Computed values

1. B-O5Ta2: G₀W₀@r2SCAN smallest direct energy gap from single-shot GW with r²SCAN orbitals and eigenvalues 5.16 eV, minimum direct gap minus fundamental gap from G0W0 on top of r2SCAN 0.16 eV [measured: O5Ta2 (Amm2): band gap = 4.0 eV (powder, diffuse reflectance)]
2. RbS2Y (space group R-3m, #166): G₀W₀@r2SCAN smallest direct energy gap from single-shot GW with r²SCAN orbitals and eigenvalues 4.80 eV, minimum direct gap minus fundamental gap from G0W0 on top of r2SCAN 0.74 eV
3. BH4KO4 (space group I-4, #82), start: r²SCAN: G₀W₀@r2SCAN smallest direct energy gap from single-shot GW with r²SCAN orbitals and eigenvalues 9.04 eV, minimum direct gap minus fundamental gap from G0W0 on top of r2SCAN 0.00 eV
4. melilite-type Ge2MgO7Sr2: G₀W₀@r2SCAN smallest direct energy gap from single-shot GW with r²SCAN orbitals and eigenvalues 6.72 eV, minimum direct gap minus fundamental gap from G0W0 on top of r2SCAN 0.10 eV
5. BFO (space group Pca21, #29), start: r²SCAN: G₀W₀@r2SCAN smallest direct energy gap from single-shot GW with r²SCAN orbitals and eigenvalues 13.46 eV, minimum direct gap minus fundamental gap from G0W0 on top of r2SCAN 0.00 eV
6. r-BS (space group R-3m, #166), start: r²SCAN: G₀W₀@r2SCAN smallest direct energy gap from single-shot GW with r²SCAN orbitals and eigenvalues 4.79 eV, minimum direct gap minus fundamental gap from G0W0 on top of r2SCAN 1.33 eV
7. ClLuO (space group C2/m, #12), start: r²SCAN: G₀W₀@r2SCAN smallest direct energy gap from single-shot GW with r²SCAN orbitals and eigenvalues 7.34 eV, minimum direct gap minus fundamental gap from G0W0 on top of r2SCAN 0.06 eV
8. Cl3CsMg (space group P63/mmc, #194): G₀W₀@r2SCAN smallest direct energy gap from single-shot GW with r²SCAN orbitals and eigenvalues 8.62 eV, minimum direct gap minus fundamental gap from G0W0 on top of r2SCAN 0.00 eV [measured: band gap = 8.5 eV]
9. Cd3Cs2S4 (space group Ibam, #72), start: r²SCAN: G₀W₀@r2SCAN smallest direct energy gap from single-shot GW with r²SCAN orbitals and eigenvalues 3.54 eV, minimum direct gap minus fundamental gap from G0W0 on top of r2SCAN 0.00 eV
10. F3RbSr (space group R-3, #148): G₀W₀@r2SCAN smallest direct energy gap from single-shot GW with r²SCAN orbitals and eigenvalues 10.12 eV, minimum direct gap minus fundamental gap from G0W0 on top of r2SCAN 0.03 eV
11. YOBr (space group P4/nmm), start: r²SCAN: G₀W₀@r2SCAN smallest direct energy gap from single-shot GW with r²SCAN orbitals and eigenvalues 6.76 eV, minimum direct gap minus fundamental gap from G0W0 on top of r2SCAN 0.00 eV
12. CaN2Si (space group I-42d, #122): G₀W₀@r2SCAN smallest direct energy gap from single-shot GW with r²SCAN orbitals and eigenvalues 6.39 eV, minimum direct gap minus fundamental gap from G0W0 on top of r2SCAN 0.24 eV [measured: CaN2Si (Pbca): optical gap = 4.5 eV (at an unstated temperature, by diffuse reflectance)]
13. AuK3N6 (space group P-3m1, #164), start: r²SCAN: G₀W₀@r2SCAN smallest direct energy gap from single-shot GW with r²SCAN orbitals and eigenvalues 4.65 eV, minimum direct gap minus fundamental gap from G0W0 on top of r2SCAN 0.12 eV
14. NaBF4 (space group I-42m): G₀W₀@r2SCAN smallest direct energy gap from single-shot GW with r²SCAN orbitals and eigenvalues 14.46 eV, minimum direct gap minus fundamental gap from G0W0 on top of r2SCAN 0.65 eV
15. AsLi3 (space group P63/mmc, #194): G₀W₀@r2SCAN smallest direct energy gap from single-shot GW with r²SCAN orbitals and eigenvalues 3.01 eV, minimum direct gap minus fundamental gap from G0W0 on top of r2SCAN 1.24 eV
16. AlLiTe2 (space group I-42d, #122), start: r²SCAN: G₀W₀@r2SCAN smallest direct energy gap from single-shot GW with r²SCAN orbitals and eigenvalues 3.73 eV, minimum direct gap minus fundamental gap from G0W0 on top of r2SCAN 0.00 eV
17. In2Se3 (space group Cc, #9): G₀W₀@r2SCAN smallest direct energy gap from single-shot GW with r²SCAN orbitals and eigenvalues 1.81 eV, minimum direct gap minus fundamental gap from G0W0 on top of r2SCAN 0.00 eV [measured: In2Se3 (phase not stated): smallest direct gap = 1.42 eV (direct)]
18. BaO4Rb2 (space group Ibam, #72), start: r²SCAN: G₀W₀@r2SCAN smallest direct energy gap from single-shot GW with r²SCAN orbitals and eigenvalues 5.62 eV, minimum direct gap minus fundamental gap from G0W0 on top of r2SCAN 0.00 eV
19. BiBrHgO2 (space group Pbcn, #60), start: r²SCAN: G₀W₀@r2SCAN smallest direct energy gap from single-shot GW with r²SCAN orbitals and eigenvalues 3.21 eV, minimum direct gap minus fundamental gap from G0W0 on top of r2SCAN 0.13 eV
20. cubic SrZrO3 (space group Pm-3m): G₀W₀@r2SCAN smallest direct energy gap from single-shot GW with r²SCAN orbitals and eigenvalues 5.90 eV, minimum direct gap minus fundamental gap from G0W0 on top of r2SCAN 0.41 eV
21. Ba3Cd2Sb2Te2 (space group P-3m1), start: r²SCAN: G₀W₀@r2SCAN smallest direct energy gap from single-shot GW with r²SCAN orbitals and eigenvalues 0.87 eV, minimum direct gap minus fundamental gap from G0W0 on top of r2SCAN 0.00 eV
22. Li7NO2 (space group P63/mmc, #194), start: r²SCAN: G₀W₀@r2SCAN smallest direct energy gap from single-shot GW with r²SCAN orbitals and eigenvalues 4.95 eV, minimum direct gap minus fundamental gap from G0W0 on top of r2SCAN 0.21 eV
23. matlockite (ClFPb) (space group P4/nmm, #129), start: r²SCAN: G₀W₀@r2SCAN smallest direct energy gap from single-shot GW with r²SCAN orbitals and eigenvalues 5.48 eV, minimum direct gap minus fundamental gap from G0W0 on top of r2SCAN 0.05 eV [measured: optical gap = 4.59 eV (single crystal, transmission edge)]
24. NaLaS2 (space group P-3m1): G₀W₀@r2SCAN smallest direct energy gap from single-shot GW with r²SCAN orbitals and eigenvalues 4.36 eV, minimum direct gap minus fundamental gap from G0W0 on top of r2SCAN 0.33 eV